Compound, Space group, Case, Method, Remark, Result, expt.
Mg3BN3 (magnesium boron nitride), #123, -1.2% uniaxial strain parallel to [110], PBEsol, without LO-TO splitting, highest phonon wavenumber at q = 0 (without LO–TO splitting) 1743 1/cm, -
Ba4Zn3HgAs4, #1, -, MACE-MPA-0 (machine-learned potential), -, atomic volume 29.9 Å³/atom, -
Fe3CoMn2, P4/mmm, at 5 GPa, PBEsol, "doubtful: the average over energy may be far from the value at the Fermi level itself, and can even change the other way", DOS near EF (about ±0.2 eV) 1.232 states/eV per atom, -
MgTiRuIr, F-43m, -, PET-MAD-S 1.6 (machine-learned potential), -, K0 173 GPa, -
perovskite KZnF3, Pm-3m, -, r²SCAN, -, calculated direct band gap 6.609 eV, -
Ge5SiN8, #216, +0.75% isotropic strain within the (111) plane, PBEsol, without LO-TO splitting, highest phonon wavenumber at q = 0 (without LO–TO splitting) 839 1/cm, -
KTlH2I4, #97, -, LDA, doubtful, conduction-band effective mass 0.31 m_e, -
MoW2Ru9, #164, -, PBEsol, -, K0 336 GPa, -
V6GaSb, #200, -, PBEsol, -, atomic volume 13.9 Å³/atom, -
Nb2O2IBr3, #1, -, HISS, -, calculated direct band gap 2.362 eV, -
SrPbF6 (strontium hexafluoroplumbate), #148, shear strain of +4.5% between the [1-100] and [11-20] directions, DD-r²SCANH+SOC, -, calculated band gap 9.90 eV, -
BeHgS2, #115, -, vdW-DF3-opt2, -, "C13 61.88 GPa; C33 116.8 GPa; C44 35.42 GPa; Poisson's ratio νH in the Hill approximation 0.325; vL (polycrystal) 4.380 km/s; speed of sound (shear waves, polycrystal) 2.232 km/s", -
K2PbSe2, #164, -, HSE06, -, enthalpy of formation -0.86 eV/atom, -
ScPtPdIn, #216, -, HSE06, -, DOS near EF (about ±0.2 eV) 0.376 states/eV per atom; average vF 8.487 10⁵ m/s; Voigt–Reuss–Hill shear modulus 43.45 GPa; Young's modulus E in the Hill approximation 118.3 GPa; Poisson's ratio νH in the Hill approximation 0.361, -
SrO2 (strontium peroxide), #63, -2% uniaxial strain parallel to [100], r²SCAN+D4, without LO-TO splitting, highest phonon wavenumber at q = 0 (without LO–TO splitting) 885 1/cm, "unstrained SrO2 (I4/mmm): highest zone-centre phonon 865 cm⁻¹ (powder, Raman)"
2H delafossite silver aluminate, -, +1% uniaxial strain parallel to [0001], LDA, -, "energy difference ΔE with respect to the unstrained lattice 1.696 meV/atom; σ (uniaxial, tension positive) 5.084 GPa", -
Ta2V2WCr, P4mm, -, PBEsol, -, DOS near EF (about ±0.4 eV) 1.076 states/eV per atom; highest Γ-point phonon frequency of the simulation cell 297.9 1/cm; mixing energy relative to Ta4WCr and V4WCr in the P4/mmm structure 22.00 meV/atom, -
Tl4As3Bi, P-43m, -, LAK, -, calculated band gap 0.00 eV, -
GaN (gallium nitride), #136, under 12 GPa pressure, r²SCAN, -, lattice parameter a 5.350 Å; c lattice constant 3.151 Å; density ρ 6.165 g cm⁻³; nearest-neighbor distance averaged over all atoms 1.882 Å; d_min(Ga–first shell) 1.882 Å; distance from Ga to its farthest first-shell neighbor 1.947 Å, "GaN (zincblende, wurtzite) at ambient pressure: density 6.1 g/cm³ (300 K)"
LaAlSe2, #11, -, r²SCAN, -, atomic volume 24.5 Å³/atom, -
10H-silicon carbide, #156, -0.5% uniaxial strain parallel to [0001], r²SCAN, without LO-TO splitting, highest phonon wavenumber at q = 0 (without LO–TO splitting) 973 1/cm, "unstrained SiC (3-layer polytype, F-43m): highest zone-centre phonon 795 cm⁻¹ (Raman)"
RbHS (rubidium hydrosulfide), #107, -, PBEsol, -, calculated band gap 2.71 eV, -
TaIrPtNi, I-4m2, -, PBEsol+DMFT, -, maximum long-time d-shell magnetic moment in the paramagnetic phase 0.179 μ_B; largest instantaneous d-electron local moment 1.038 μ_B; quasiparticle mass enhancement 1.297, -
PtRhAl2, Fm-3m, -, TM, -, DOS near EF (about ±0.2 eV) 0.649 states/eV per atom; average vF 4.726 10⁵ m/s, -